ordered NbSe₀.₂₅S₁.₇₅ (P3m1, trigonal) was studied in HSE06+D3(BJ), where its volume per atom equals 18.1 Å³ per atom.

Within GGA-PBEsol, Fe₃Co₂Ni (P3m1, trigonal) (remark: not the ground state) is found to have a volume per atom of 10.4 Å³ per atom.

ordered InAs₀.₈Sb₀.₂ (I4̄, tetragonal) was studied in GGA-PBEsol, where its volume per atom equals 29.2 Å³ per atom.

GdIn (R3̄m, rhombohedral) was studied in r²SCAN, where its volume per atom equals 27.2 Å³ per atom. In the lab, GdIn (P4/mmm) shows a volume of 26.70 Å³/atom (diffraction).

Within r2SCAN+D3(BJ), NbWS₃Se (P1, triclinic) is found to have a volume per atom of 19.2 Å³ per atom.

C40 tantalum disilicide was studied in GGA-PBEsol, where its volume per atom equals 14.3 Å³ per atom. As measured, TaSi2 (P6422) has a volume of 14.47 Å³/atom (diffraction).

Within HSE, AlVO₄ (aluminium orthovanadate) (Fd3̄m, cubic) is found to have a volume per atom of 10.9 Å³ per atom.

Within PET-OMat-S (machine-learned potential), ZrTaW₄ (P6₃mc, hexagonal) is found to have a volume per atom of 18.1 Å³ per atom.

Within r²SCAN, AuCoO₂ (R3̄m, rhombohedral) is found to have a volume per atom of 11.0 Å³ per atom.

WFe₃Si₂ (P4/mmm, tetragonal) was studied in GAM, where its volume per atom equals 11.0 Å³ per atom.

HgSe (mercury(II) selenide) (C2, monoclinic) was studied in rev-vdW-DF2, where its volume per atom equals 26.5 Å³ per atom. Experiment gives HgSe (F-43m) a volume of 28.15 Å³/atom (diffraction).

SrInGeH (P3m1) was studied in r²SCAN, where its volume per atom equals 21.9 Å³ per atom.

Within PET-MAD-S 1.6 (machine-learned potential), Pb2HgSnSe4 (P2/m) is found to have a volume per atom of 27.5 Å³ per atom.

Ca4Sb2N (I4/mmm) was studied in r²SCAN, where its volume per atom equals 26.1 Å³ per atom.

Within HSE, Zn₃CdHg₂S₆ (P1, triclinic) is found to have a volume per atom of 22.7 Å³ per atom.

Ba₂Pt₆GeAs (R3̄m, rhombohedral) was studied in r²SCAN, where its volume per atom equals 21.7 Å³ per atom.